| Formula | Space group | Case | Theory | Remark | Result | measured |
|---|---|---|---|---|---|---|
| LaAsSb | P4/nmm | - | DFT (PBEsol) | - | density 7.074 g/cm³; mean distance to the nearest neighbour 3.013 Å; lattice constant a 4.339 Å; lattice constant c 8.369 Å; mean distance from the La site to its 9 nearest neighbours 3.212 Å | - |
| monoclinic MnO | No. 8 | under 6 GPa | r2SCAN meta-GGA | - | volume 12.3 Å³/atom | MnO (Fm-3m) at ambient pressure: volume 10.97 Å³/atom (diffraction) |
| tetragonal Pt4Ni3Sn | No. 139 | AFM, alternating (100) planes | DFT (PBEsol) | - | volume 13.8 Å³/atom | - |
| La2AuCu | Pmc21 | - | PET-MAD-S 1.6 (machine-learned potential) | doubtful: it relaxed to a cell whose proportions differ from the given one's by over 8% | formation energy -0.53 eV/atom | - |
| orthorhombic AgCNS | No. 58 | - | HSE06 hybrid DFT | - | volume 21.7 Å³/atom | volume 20.16 Å³/atom (diffraction) |
| trigonal CaGeF6 | No. 163 | - | BEEF-vdW | - | calculated smallest direct gap 6.532 eV | - |
| orthorhombic Nb3Cr5 | No. 65 | - | PET-OMat-S (machine-learned potential) | - | formation energy 0.11 eV/atom | - |
| rhombohedral MnGeF4 | No. 166 | - | HSE06 hybrid DFT | - | largest spin moment on one atom 4.532 μB | - |
| trigonal RaAs2O6 | No. 162 | - | SCAN | - | formation energy -1.95 eV/atom | - |
| trigonal MgHgBeS3 | No. 156 | - | DFT (PBEsol) | without LO-TO splitting | highest zone-center phonon 615 cm-1 | - |
| trigonal MgSnBr6 | No. 149 | - | PET-MAD-S 1.6 (machine-learned potential) | - | bulk modulus 32 GPa | - |
| orthorhombic Lu2RhCuGe4 | No. 38 | - | DFT (PBEsol) | - | density 9.415 g/cm³; mean distance to the nearest neighbour 2.525 Å; lattice constant a 4.254 Å; lattice constant b 3.897 Å; lattice constant c 17.17 Å; mean distance from the Lu site to its 15 nearest neighbours 3.184 Å | - |